Simulation summary

lead hafnium selenide Pb₂HfSe₄ (space group Pbam) by a learned potential, on a structure that the potential relaxed and DFT didn't => V_MLIP (MLIP-relaxed geometry, not DFT-relaxed) 27.54 Å³ per atom, MLIP formation energy (MLIP-relaxed structure, no DFT relaxation) -0.928 eV atom⁻¹, energy relative to competing phases from a machine-learning potential, on a geometry optimized with the potential but not with DFT 32 meV/atom
lithium cadmium tin arsenide Li₉Cd₅Sn₂As₆ (space group P4̄m2) by a learned potential, on a structure that the potential relaxed and DFT didn't => V_MLIP (MLIP-relaxed geometry, not DFT-relaxed) 20.10 Å³ per atom, MLIP formation energy (MLIP-relaxed structure, no DFT relaxation) -0.517 eV atom⁻¹, energy relative to competing phases from a machine-learning potential, on a geometry optimized with the potential but not with DFT 52 meV/atom
ScNbO₃F₂ (space group Cm) by a learned potential, on a structure that the potential relaxed and DFT didn't => V_MLIP (MLIP-relaxed geometry, not DFT-relaxed) 14.40 Å³ per atom, MLIP formation energy (MLIP-relaxed structure, no DFT relaxation) -3.452 eV atom⁻¹, energy relative to competing phases from a machine-learning potential, on a geometry optimized with the potential but not with DFT 97 meV/atom
Pd₃Sb₄Te₅ (space group P3̄m1) by a learned potential, on a structure that the potential relaxed and DFT didn't => V_MLIP (MLIP-relaxed geometry, not DFT-relaxed) 24.76 Å³ per atom, MLIP formation energy (MLIP-relaxed structure, no DFT relaxation) -0.223 eV atom⁻¹, energy relative to competing phases from a machine-learning potential, on a geometry optimized with the potential but not with DFT 129 meV/atom
NaSrMg2Rh (space group P21/m) by a learned potential, on a structure that the potential relaxed and DFT didn't => V_MLIP (MLIP-relaxed geometry, not DFT-relaxed) 27.23 Å³ per atom, MLIP formation energy (MLIP-relaxed structure, no DFT relaxation) -0.187 eV atom⁻¹, energy relative to competing phases from a machine-learning potential, on a geometry optimized with the potential but not with DFT 59 meV/atom
nickel beryllium silicide Ni₄Be₃Si₃ (space group P3m1) by a learned potential, on a structure that the potential relaxed and DFT didn't => V_MLIP (MLIP-relaxed geometry, not DFT-relaxed) 11.00 Å³ per atom, MLIP formation energy (MLIP-relaxed structure, no DFT relaxation) -0.384 eV atom⁻¹, energy relative to competing phases from a machine-learning potential, on a geometry optimized with the potential but not with DFT 56 meV/atom
NaScRhH6 (space group F-43m) by a learned potential, on a structure that the potential relaxed and DFT didn't => V_MLIP (MLIP-relaxed geometry, not DFT-relaxed) 8.42 Å³ per atom, MLIP formation energy (MLIP-relaxed structure, no DFT relaxation) -0.360 eV atom⁻¹, energy relative to competing phases from a machine-learning potential, on a geometry optimized with the potential but not with DFT 71 meV/atom
LiPt₂Cd₅ intermetallic (space group P4/mmm) by a learned potential, on a structure that the potential relaxed and DFT didn't => V_MLIP (MLIP-relaxed geometry, not DFT-relaxed) 17.30 Å³ per atom, MLIP formation energy (MLIP-relaxed structure, no DFT relaxation) -0.333 eV atom⁻¹, energy relative to competing phases from a machine-learning potential, on a geometry optimized with the potential but not with DFT 17 meV/atom
molybdenum aluminum boride MoAlB₃ (space group Cmcm) by a learned potential, on a structure that the potential relaxed and DFT didn't => V_MLIP (MLIP-relaxed geometry, not DFT-relaxed) 9.06 Å³ per atom, MLIP formation energy (MLIP-relaxed structure, no DFT relaxation) -0.177 eV atom⁻¹, energy relative to competing phases from a machine-learning potential, on a geometry optimized with the potential but not with DFT 106 meV/atom
KLaNb2O7 (space group Cmcm) by a learned potential, on a structure that the potential relaxed and DFT didn't => V_MLIP (MLIP-relaxed geometry, not DFT-relaxed) 13.34 Å³ per atom, MLIP formation energy (MLIP-relaxed structure, no DFT relaxation) -3.081 eV atom⁻¹, energy relative to competing phases from a machine-learning potential, on a geometry optimized with the potential but not with DFT 55 meV/atom
V₅SiB₄P₂ (space group P6̄m2) by a learned potential, on a structure that the potential relaxed and DFT didn't => V_MLIP (MLIP-relaxed geometry, not DFT-relaxed) 10.48 Å³ per atom, MLIP formation energy (MLIP-relaxed structure, no DFT relaxation) -0.709 eV atom⁻¹, energy relative to competing phases from a machine-learning potential, on a geometry optimized with the potential but not with DFT 49 meV/atom
palladium gold hydride Pd₂AuH₂ (space group I4/mmm) by a learned potential, on a structure that the potential relaxed and DFT didn't => V_MLIP (MLIP-relaxed geometry, not DFT-relaxed) 10.08 Å³ per atom, MLIP formation energy (MLIP-relaxed structure, no DFT relaxation) -0.032 eV atom⁻¹, energy relative to competing phases from a machine-learning potential, on a geometry optimized with the potential but not with DFT 48 meV/atom
BeP₂O₆ (space group I4₁/acd) by a learned potential, on a structure that the potential relaxed and DFT didn't => V_MLIP (MLIP-relaxed geometry, not DFT-relaxed) 14.74 Å³ per atom, MLIP formation energy (MLIP-relaxed structure, no DFT relaxation) -2.611 eV atom⁻¹, energy relative to competing phases from a machine-learning potential, on a geometry optimized with the potential but not with DFT 37 meV/atom; vs measured: BeP2O6 (P21/c): volume = 11.51 Å³/atom (diffraction)
KLi3Bi2 (space group P63/mmc) by a learned potential, on a structure that the potential relaxed and DFT didn't => V_MLIP (MLIP-relaxed geometry, not DFT-relaxed) 26.53 Å³ per atom, MLIP formation energy (MLIP-relaxed structure, no DFT relaxation) -0.491 eV atom⁻¹, energy relative to competing phases from a machine-learning potential, on a geometry optimized with the potential but not with DFT 71 meV/atom
LiScBe₄ intermetallic (space group Cmmm) by a learned potential, on a structure that the potential relaxed and DFT didn't => V_MLIP (MLIP-relaxed geometry, not DFT-relaxed) 11.44 Å³ per atom, MLIP formation energy (MLIP-relaxed structure, no DFT relaxation) -0.022 eV atom⁻¹, energy relative to competing phases from a machine-learning potential, on a geometry optimized with the potential but not with DFT 132 meV/atom
strontium rhodium hydride Sr₂RhH₄ (space group I4/mmm) by a learned potential, on a structure that the potential relaxed and DFT didn't => V_MLIP (MLIP-relaxed geometry, not DFT-relaxed) 15.04 Å³ per atom, MLIP formation energy (MLIP-relaxed structure, no DFT relaxation) -0.484 eV atom⁻¹, energy relative to competing phases from a machine-learning potential, on a geometry optimized with the potential but not with DFT 92 meV/atom
yttrium scandium niobium hydride YScNbH₃ (space group P4/nmm) by a learned potential, on a structure that the potential relaxed and DFT didn't => V_MLIP (MLIP-relaxed geometry, not DFT-relaxed) 12.98 Å³ per atom, MLIP formation energy (MLIP-relaxed structure, no DFT relaxation) -0.492 eV atom⁻¹, energy relative to competing phases from a machine-learning potential, on a geometry optimized with the potential but not with DFT 75 meV/atom
YRe₂Al₄ intermetallic (space group Cmcm) by a learned potential, on a structure that the potential relaxed and DFT didn't => V_MLIP (MLIP-relaxed geometry, not DFT-relaxed) 17.12 Å³ per atom, MLIP formation energy (MLIP-relaxed structure, no DFT relaxation) -0.317 eV atom⁻¹, energy relative to competing phases from a machine-learning potential, on a geometry optimized with the potential but not with DFT 110 meV/atom
LaPt₂B₂C (space group I4/mmm) by a learned potential, on a structure that the potential relaxed and DFT didn't => V_MLIP (MLIP-relaxed geometry, not DFT-relaxed) 13.25 Å³ per atom, MLIP formation energy (MLIP-relaxed structure, no DFT relaxation) -0.674 eV atom⁻¹, energy relative to competing phases from a machine-learning potential, on a geometry optimized with the potential but not with DFT -8 meV/atom
Li2Pd3Cu2 (space group P-3m1) by a learned potential, on a structure that the potential relaxed and DFT didn't => V_MLIP (MLIP-relaxed geometry, not DFT-relaxed) 13.15 Å³ per atom, MLIP formation energy (MLIP-relaxed structure, no DFT relaxation) -0.248 eV atom⁻¹, energy relative to competing phases from a machine-learning potential, on a geometry optimized with the potential but not with DFT 49 meV/atom
iron niobium telluride FeNbTe (space group Pnma) by a learned potential, on a structure that the potential relaxed and DFT didn't => V_MLIP (MLIP-relaxed geometry, not DFT-relaxed) 16.25 Å³ per atom, MLIP formation energy (MLIP-relaxed structure, no DFT relaxation) 0.052 eV atom⁻¹, energy relative to competing phases from a machine-learning potential, on a geometry optimized with the potential but not with DFT 402 meV/atom
ScTaP2 (space group I41/amd) by a learned potential, on a structure that the potential relaxed and DFT didn't => V_MLIP (MLIP-relaxed geometry, not DFT-relaxed) 16.76 Å³ per atom, MLIP formation energy (MLIP-relaxed structure, no DFT relaxation) -1.106 eV atom⁻¹, energy relative to competing phases from a machine-learning potential, on a geometry optimized with the potential but not with DFT 231 meV/atom
iron beryllium phosphide FeBe₂P (space group I4/mmm) by a learned potential, on a structure that the potential relaxed and DFT didn't => V_MLIP (MLIP-relaxed geometry, not DFT-relaxed) 12.49 Å³ per atom, MLIP formation energy (MLIP-relaxed structure, no DFT relaxation) 0.009 eV atom⁻¹, energy relative to competing phases from a machine-learning potential, on a geometry optimized with the potential but not with DFT 349 meV/atom
Y2Sc2GeC2 (space group I4mm) by a learned potential, on a structure that the potential relaxed and DFT didn't => V_MLIP (MLIP-relaxed geometry, not DFT-relaxed) 18.36 Å³ per atom, MLIP formation energy (MLIP-relaxed structure, no DFT relaxation) -0.499 eV atom⁻¹, energy relative to competing phases from a machine-learning potential, on a geometry optimized with the potential but not with DFT 259 meV/atom
sodium calcium rhodium hydride NaCa₄Rh₃H₁₂ (space group Im3̄m) by a learned potential, on a structure that the potential relaxed and DFT didn't => V_MLIP (MLIP-relaxed geometry, not DFT-relaxed) 10.04 Å³ per atom, MLIP formation energy (MLIP-relaxed structure, no DFT relaxation) -0.491 eV atom⁻¹, energy relative to competing phases from a machine-learning potential, on a geometry optimized with the potential but not with DFT 74 meV/atom
B₂O₃ (space group P3₂) by a learned potential, on a structure that the potential relaxed and DFT didn't => V_MLIP (MLIP-relaxed geometry, not DFT-relaxed) 12.41 Å³ per atom, MLIP formation energy (MLIP-relaxed structure, no DFT relaxation) -2.647 eV atom⁻¹, energy relative to competing phases from a machine-learning potential, on a geometry optimized with the potential but not with DFT 40 meV/atom; vs measured: B2O3 (P3121): volume = 9.05 Å³/atom (diffraction); B2O3 (amorphous): formation enthalpy = -299.84 kcal/mol (298 K, glass)
lithium palladium phosphide Li₂PdP (space group P6₃/mmc) by a learned potential, on a structure that the potential relaxed and DFT didn't => V_MLIP (MLIP-relaxed geometry, not DFT-relaxed) 14.08 Å³ per atom, MLIP formation energy (MLIP-relaxed structure, no DFT relaxation) -0.689 eV atom⁻¹, energy relative to competing phases from a machine-learning potential, on a geometry optimized with the potential but not with DFT 43 meV/atom
TiGeSi (space group Cmcm) by a learned potential, on a structure that the potential relaxed and DFT didn't => V_MLIP (MLIP-relaxed geometry, not DFT-relaxed) 15.02 Å³ per atom, MLIP formation energy (MLIP-relaxed structure, no DFT relaxation) -0.443 eV atom⁻¹, energy relative to competing phases from a machine-learning potential, on a geometry optimized with the potential but not with DFT 29 meV/atom
sodium yttrium fluoride NaYF₄ (space group P4/mmm) by a learned potential, on a structure that the potential relaxed and DFT didn't => V_MLIP (MLIP-relaxed geometry, not DFT-relaxed) 12.91 Å³ per atom, MLIP formation energy (MLIP-relaxed structure, no DFT relaxation) -4.005 eV atom⁻¹, energy relative to competing phases from a machine-learning potential, on a geometry optimized with the potential but not with DFT 15 meV/atom; vs measured: NaYF4 (alloy, P-6): formation enthalpy = -2311 kJ/mol, or -3.992 eV/atom (298 K, oxide melt solution calorimetry)
silver tin antimonide AgSnSb (space group P6₃/mmc) by a learned potential, on a structure that the potential relaxed and DFT didn't => V_MLIP (MLIP-relaxed geometry, not DFT-relaxed) 24.27 Å³ per atom, MLIP formation energy (MLIP-relaxed structure, no DFT relaxation) 0.050 eV atom⁻¹, energy relative to competing phases from a machine-learning potential, on a geometry optimized with the potential but not with DFT 80 meV/atom
ZrOH (space group P4/nmm) by a learned potential, on a structure that the potential relaxed and DFT didn't => V_MLIP (MLIP-relaxed geometry, not DFT-relaxed) 10.29 Å³ per atom, MLIP formation energy (MLIP-relaxed structure, no DFT relaxation) -2.025 eV atom⁻¹, energy relative to competing phases from a machine-learning potential, on a geometry optimized with the potential but not with DFT 179 meV/atom
Lu₇Y₂Pd₅Cu₂ intermetallic (space group P4mm) by a learned potential, on a structure that the potential relaxed and DFT didn't => V_MLIP (MLIP-relaxed geometry, not DFT-relaxed) 21.13 Å³ per atom, MLIP formation energy (MLIP-relaxed structure, no DFT relaxation) -0.662 eV atom⁻¹, energy relative to competing phases from a machine-learning potential, on a geometry optimized with the potential but not with DFT 16 meV/atom